DFT results

With HSE06@PBE, we obtain for the (110) surface of orthorhombic tridymite (SiO2) (space group C2221) (8.8 Å film) a theoretical E_gap of 4.52 eV. In the lab, bulk SiO2 (amorphous, fused silica) shows a band gap of 9.0 eV (298 K).

Calculations on a (11-20) slab of CdZnSSe (space group P3m1) (4.0 Å thick film) with PBE0@PBE yield a theoretical E_gap of 4.27 eV. As measured, Cd0.5Zn0.5S0.5Se0.5 (wurtzite, P63mc) has a band gap of 2.43 eV (film, 300 K, optical transmission).

With DFT-LDA, we obtain for a (110) slab of Si (silicon) (H-passivated thin film, t = 9.7 Å) a theoretical E_gap of 1.00 eV. Measurements on bulk Si (diamond structure, Fd-3m) find a band gap of 1.1 eV (0 K).

With HSE, we obtain for beta-indium monoselenide (space group P6_3/mmc) a theoretical E_gap of 1.16 eV. As measured, it has a band gap of 1.34 eV (as the energy of the lowest free exciton, at 17 K, by optical absorption, on a single crystal).

With HSE06@PBE, we obtain for a 2D slab of Ga2TeSe (space group P6_3mc) (thickness of 4 layers) a theoretical E_gap of 1.01 eV. As measured, GaTe0.5Se0.5 (alloy, monoclinic, C2/m) has a band gap of 1.8 eV (nanostructure, photoluminescence).

With GGA-PBE, we obtain for Fe2Co3NiO8 (space group R-3m) a theoretical E_gap of 0.00 eV.

With PBE0@PBE, we obtain for a (10-10) slab of wurtzite gallium phosphide (13.3 Å thick film) a theoretical E_gap of 2.71 eV. In experiments on GaP (P63mc), the band gap is 2.19 eV (nanostructure, film, 10 K, photoluminescence excitation).

Calculations on a (111) film of AuBi2 (about 8 Å thick) with r²SCAN+rVV10 yield a theoretical E_gap of 0.00 eV.

With GGA-PBEsol, we obtain for a (110) slab of Pb4SnSe5 (space group I4/mmm) (12.1 Å thick film) a theoretical E_gap of 0.59 eV.

Calculations on beta-lead(II) oxide with HSE03 yield a theoretical E_gap of 2.75 eV. Experimentally, PbO (Pbcm) has a band gap of 2.8 eV (massicot (β), approximate value).

With GGA-PBEsol, we obtain for Au2Ag7Sn3 (space group Amm2) a theoretical E_gap of 0.00 eV.

Calculations on a (11-20) slab of K4ZnAs2 (space group R-3m) (14.2 Å thick film) with PBEsol+D3(BJ) yield a theoretical E_gap of 0.44 eV.

Calculations on TiSiO4 (titanium orthosilicate) (space group I-4m2) with HSE yield a theoretical E_gap of 3.62 eV.

Calculations on LiAgSnSbAs (space group Pmm2) with PBE+D3 yield a theoretical E_gap of 0.00 eV.

Calculations on Mg2SnO4 (magnesium orthostannate) (space group Pbam) with PBE0@PBE yield a theoretical E_gap of 5.31 eV.

With HSE, we obtain for a 2D slab of Sb2SeTe2 (space group R-3m) (thickness of 2 layers) a theoretical E_gap of 0.64 eV. In the lab, bulk Sb2SeTe2 (alloy, R-3m) shows a band gap of 0.38 eV (4.2 K, infrared transmission).